Ti2Zn2Sn in Cmmm by HSE03 => DOS near EF (about ±0.2 eV) 0.568 states/eV per atom
rutile TiO2 in P42/mnm by SCAN => calculated band-gap energy 2.22 eV; vs measured: band gap 3.0 eV (rutile, direct)
antifluorite dimagnesium carbide, +1.5% biaxial strain in the (110) plane by PBEsol (remark: doubtful) => average high-frequency dielectric constant 9.048, n∞ (orientational average) 3.008
BaZnGa in P-6m2 by SevenNet-l3i5 (machine-learned potential) => B0 32 GPa
Zr2WMo in P4mm by PET-OMat-S (machine-learned potential) => GH 50.62 GPa, modulus of elasticity (Hill average) 134.6 GPa, stiffness matrix element C11 251.1 GPa, stiffness matrix element C12 98.83 GPa, stiffness matrix element C13 91.47 GPa, stiffness matrix element C33 153.0 GPa
Ca2ZnNiRu in Cm by HISS (remark: doubtful) => V/N 21.3 Å³/atom
Hf2ZrS3Te3 in P3m1 by r2SCAN+rVV10 => softest optical mode frequency at q = 0 (negative if unstable) 17.63 cm-1
SrPtPdZn in R3m by r2SCAN (remark: without LO-TO splitting) => highest Γ-point phonon frequency 209 cm-1
Si3Ge2Sn in I-4m2 by PET-MAD-S 1.6 (machine-learned potential) => E_form 0.06 eV/atom
CuPtF6 in R-3 by vdW-DF-cx => total magnetic moment per atom 0.13 μ_B/atom
Heusler GdCu2In by PBEsol (remark: without LO-TO splitting) => highest Γ-point phonon frequency 159 cm-1
LiLaTe2 in P3m1 by HSE06 => V/N 34.6 Å³/atom
C40 tantalum digermanide, +2.25% shear strain between [0001] and [1-100] by PBEsol => DOS near EF (about ±0.2 eV) 0.371 states/eV per atom, E_strain 2.671 meV/atom, tangential stress 2.403 GPa
TlNbO4 in P2/c by r2SCAN => softest optical mode frequency at q = 0 (negative if unstable) 84.13 cm-1, average high-frequency dielectric constant 5.851, n∞ (orientational average) 2.419
2H-ScCuO2 by LDA+U => average high-frequency dielectric constant 5.301, n∞ (orientational average) 2.302, extraordinary minus ordinary refractive index -0.113
ZrSi5C6 in R3 by r2SCAN => crystallographic density Dx 3.760 g/cc, average nearest-neighbor distance 1.901 Å, unit cell dimension a 5.547 Å, unit cell dimension c 15.10 Å, mean distance between the zirconium site and the 4 closest atoms 2.178 Å
TaAu in P4/nmm, 4 + 4 superlattice by MACE-MPA-0 (machine-learned potential) => E_form -0.07 eV/atom
CsIF in I4/mmm by PET-MAD-S 1.6 (machine-learned potential) => GH 6.65 GPa, modulus of elasticity (Hill average) 17.79 GPa, stiffness matrix element C11 23.14 GPa, stiffness matrix element C12 9.72 GPa, stiffness matrix element C13 13.77 GPa, stiffness matrix element C33 60.60 GPa
MgCd5Se4Te2 in P3m1 by HSE06 => calculated smallest valence-to-conduction band gap at the same k-point 1.091 eV
Lu2HfN3 in P-3m1, on the lattice of Y2HfN3 by r2SCAN+SOC => DOS near EF (about ±0.2 eV) 0.171 states/eV per atom
CdZnSe2 in R3m, +2% biaxial strain in the (0001) plane, other dimensions held by DD-RSH-CAM => calculated smallest valence-to-conduction band gap at the same k-point 1.851 eV; vs measured: unstrained CdZnSe2 (alloy, F-43m): band gap 2.1 eV (experimental value quoted from Adachi's 2009 compilation)
Sc6AlN7 in I4/mmm by PET-OMAD-S (machine-learned potential) => B0 195 GPa
Si3Se4 in C2/m by r2SCAN => E_form -0.04 eV/atom
In5Ga2Sb5As2 in R3m, at 3 GPa by PBEsol => V/N 29.4 Å³/atom
PbZn3O4 in P-4m2 by BLYP => calculated smallest valence-to-conduction band gap at the same k-point 0.918 eV
tungsten digermanide in I4/mmm by PET-OMat-S (machine-learned potential) => V/N 15.5 Å³/atom
Ba2CaMoO6 in C2/m by N12 => V/N 14.4 Å³/atom; vs measured: Ba2CaMoO6 (Fm-3m): volume 14.71 Å³/atom (diffraction)
Be2Zn3Se4Te in R3m by HSE06 => softest optical mode frequency at q = 0 (negative if unstable) 41.03 cm-1
Li3AsSe3S in Cm by HSE06 => mean distance between the arsenic site and the 4 closest atoms 2.289 Å
CaNiCuSi in P63mc by PBEsol => V/N 16.9 Å³/atom
Tl2Ga3P3S3 in Pm by PBEsol (remark: doubtful) => static dielectric constant 15.8
ScYO4 in Cm by OFR2 => conduction-band effective mass 5.05 m_e